We ran DFT-LDA on Si incorporated on the S sublattice (site 2 of 3) in Ag3 P1 S4 (space group Pmn2_1, No. 31) (1-in-16 replacement) (remark: doubtful: it includes the strain energy of another functional's geometry) and found that its substitution energy is 1.84 eV.
We ran r²SCAN on a neutral Ta-on-V antisite in Ta2V3Mo (space group R-3m) (24-atom cell, from the pure elements) and found that its E_form is 0.54 eV.
When the (10-10) surface of Y3Ni2CuAl3 (space group P-62m) (6.0 Å film) is calculated with HSE, the electron work function is 2.77 eV.
We ran r²SCAN on a neutral B vacancy in As1 B4 P1 Sb2 (space group I-42m, No. 121) (32-atom supercell) (remark: doubtful: the moment doesn't fit the electron count, so bands are partly filled on this k-mesh) and found that its net μ_spin per cell is 0.776 Bohr magnetons and its maximum atom-resolved spin moment is 0.088 Bohr magnetons.
We ran GGA-PBEsol on As1 Ca2 Mg1 Sb1 (space group Cmc2_1, No. 36) and found that its volume is 27.2 Å^3/atom.
We ran HSE on the (11-20) surface of Sr2PdAl (space group R3m) (13.1 Å film) and found that its electron work function is 2.83 eV.
We ran vdW-DF2 on the Mo5 Nb1 Ta4(110) surface (space group P4/mmm, No. 123) (film thickness 9.0 Å) (remark: doubtful: it includes the strain energy of another functional's geometry) and found that its surface formation energy is 2.28 J/m2.
When Rh2O3(II)-type Fe2O3 (space group Pbcn) is calculated with MACE-MPA-0 (machine-learned potential), the volume is 10.5 Å^3/atom. In the lab, Fe2O3 (R-3c) shows a volume of 10.06 Å³/atom (diffraction).
We ran BEEF-vdW on neutral Ti on the Al site in Al3 Pt1 Ti2 (space group P6_3/mmc, No. 194) (36-atom supercell, referenced to the pure elements) (remark: doubtful: it includes the strain energy of another functional's geometry) and found that its E_form is 0.79 eV.
We ran HSE on Al2 In6 P5 Sb3 (space group Pm, No. 6) and found that its calculated largest energy gap near the Fermi level is 0.251 eV and its calculated occupied-unoccupied gap is 0.251 eV.
We ran optB86b-vdW on the Ag1 Ir2 Mg6(10-10) surface (space group P-3m1, No. 164) (film thickness 7.9 Å) and found that its electron work function is 3.96 eV.
When a thin (001)-oriented layer of F8 Ni2 Pt1 (about 8 Å thick, orientation given in the ordered crystal's axes, with chlorine in place of the outermost fluorine) is calculated with AM05, the E_vac − E_CBM is 6.15 eV.